* B20 iron monosilicide: r2SCAN meta-GGA theoretical Eg 0.0 eV; vs measured: band gap = 0.06 eV (B20 cubic chiral, single crystal, electrical resistivity)
* Hg knocked out of GaP at −1.72% strain: VASP (LDA) threshold displacement energy (TDE) 11.4 eV, threshold electron energy Eth for atomic displacement 641 keV, vacancy–interstitial pair formation energy 5.01 eV, pair relaxation volume ΔV_rel -6.63 Å3
* thallium hexafluoroaluminate in I4/m: HSE06 hybrid DFT theoretical Eg (direct) 4.89 eV
* orthorhombic perovskite lanthanum gallate, (112) facet: r2SCAN meta-GGA E_vac − E_VBM 6.4 eV
* scheelite-type hafnium germanate: r²SCAN+rVV10 mean atomic volume 10 Å³ per atom; vs measured: volume = 10.34 Å³/atom (diffraction)
* 1:1:1 F/H/OLi-terminated Si(111) surface (ε = −3%): our DFT code (LDA) ΔE_graft -0.898 eV per site, ionization potential 3.37 eV
* UK4O5 in P-1: r2SCAN meta-GGA theoretical Eg 2.4 eV
* H|Ge1Si1|Cl at +0.2% strain with 15×10¹² holes per cm²: VASP (PBE, rigid bands) electric-field-induced band gap shift 15 meV